When PdSe2 (orthorhombic puckered pentagonal layered, Pbca) is measured, the highest zone-centre phonon is 271.5 cm⁻¹ (300 K, Raman). At the LDA level, 1T-palladium diselenide (P-3m1) (remark: without LO-TO splitting) shows a highest-frequency Γ mode without LO–TO splitting of 230 cm-1.